DFT results

| Crystal | Symmetry | System | Theory | Remark | Result | experimental value |
|---|---|---|---|---|---|---|
| barium titanium niobium oxide (BaTiNb2O8) | C2/m | - | DFT-r2SCAN | - | mean atomic volume 17 Å³ per atom | - |
| Cs2TaOCl5 | I4mm | - | DFT-r2SCAN | - | mean atomic volume 30 Å³ per atom | - |
| intermetallic LuPt | Cmcm | - | r2SCAN+rVV10 | - | calculated VBM–CBM gap 0.0 eV | - |
| calcium magnesium sulfide (Ca2MgS3) | Immm | - | DFT-PBEsol | without LO-TO splitting | ω_max(Γ) 280 cm^-1 | - |
| tantalum molybdenum aluminum carbide (Ta3Mo3Al2C4) | P3m1 | - | PET-MAD-S 1.6 (machine-learned potential) | without LO-TO splitting | ω_max(Γ) 587 cm^-1 | - |
| LaPd2Al | Pmmn | - | PET-OMat-S (machine-learned potential) | - | softest optical mode frequency at q = 0 (negative if unstable) 67.21 cm^-1 | - |
| intermetallic LaAg3Ga | Cm | - | PET-OMat-S (machine-learned potential) | - | formation energy -0.3 eV per atom | - |
| Sn2Pb4S2TeSe3 | C2 | - | PET-OMat-S (machine-learned potential) | - | formation energy -0.5 eV per atom | - |
| Nb2SiP | P4mm | - | PET-OMat-S (machine-learned potential) | without LO-TO splitting | ω_max(Γ) 357 cm^-1 | - |
| zinc tin phosphide (ZnSnP2) | P-4m2 | (001) biaxial strain, ε = +1% | DFT-r2SCAN | - | energy relative to the unstrained structure 1.590 meV atom⁻¹; average in-plane stress (σxx + σyy)/2 (tensile > 0) 1.161 GPa | - |
| infinite-layer CuSrO2 | - | +6.75% shear, axes [110] and [001] | DFT-r2SCAN | - | softest optical mode frequency at q = 0 (negative if unstable) 137.6 cm^-1 | - |
| Cd3ZnS2Te2 | Fmm2 | - | DFT-r2SCAN | - | formation energy -0.7 eV per atom | - |
| intermetallic W2Rh2CuAl3 | P4mm | - | PET-MAD-S 1.6 (machine-learned potential) | - | second-order elastic constant C44 104.5 GPa; Poisson's ratio from the Hill-averaged bulk and shear moduli 0.321 | - |
| Mg4Se3Te | Cm | +0.5% uniaxial strain along [010] | DFT (LDA) | - | energy relative to the unstrained structure 0.079 meV atom⁻¹; uniaxial normal stress (compression negative) 0.186 GPa | - |
| calcium rhodium silver nitride (Ca2RhAgN) | P4/mmm | - | DFT-r2SCAN | - | phonon contribution to the basal-plane electrical resistivity at 300 K 27.77 uOhm cm; ρph(300 K) along c 3.408 uOhm cm; total EPC strength λ 0.173; electron MFP at 300 K 17.92 nm | - |
| zirconium nickel sulfide (Zr2NiS4) | Cm | - | TPSSh | - | mean atomic volume 19 Å³ per atom | - |
| scandium tungsten nitride (ScWN3) | P2_1/m | - | DFT-PBEsol | - | modulus of rigidity (Hill average) 57.38 GPa; polycrystalline Young's modulus (Hill) 151.5 GPa; Poisson's ratio from the Hill-averaged bulk and shear moduli 0.320; longitudinal wave velocity of the polycrystalline aggregate 5.748 km/s; polycrystalline transverse sound velocity 2.955 km/s; elastic Debye temperature θD 411.9 K | - |
| AgAu3In8 | Pm-3m | - | r2SCAN+rVV10 | - | DOS near EF (about ±0.4 eV) 0.316 states/eV per atom | - |
| AlBAs2 | R3m | (0001) biaxial strain, ε = +2% | DFT (LDA) | - | energy relative to the unstrained structure 8.357 meV atom⁻¹; average in-plane stress (σxx + σyy)/2 (tensile > 0) 3.677 GPa | - |
| Cd2GeO4 | I-42m | - | AM05 | - | mean atomic volume 16 Å³ per atom | Cd2GeO4 (Pnma): volume 13.54 Å³/atom (diffraction) |
| BSi2As | I-42d | P = 4.5 GPa | DFT-r2SCAN | - | mean atomic volume 16 Å³ per atom | - |
| Ga5InPSb5 | P3m1 | - | PET-MAD-S 1.6 (machine-learned potential) | - | formation energy -0.2 eV per atom | - |
| Cs2Al2As2S | C2/m | - | B3LYP | - | calculated smallest valence-to-conduction band gap at the same k-point 2.792 eV | - |
| intermetallic PdNiIn2 | P4/mmm | - | HISS | - | DOS near EF (about ±0.2 eV) 0.272 states/eV per atom; average Fermi velocity 10.96 10⁵ m/s | - |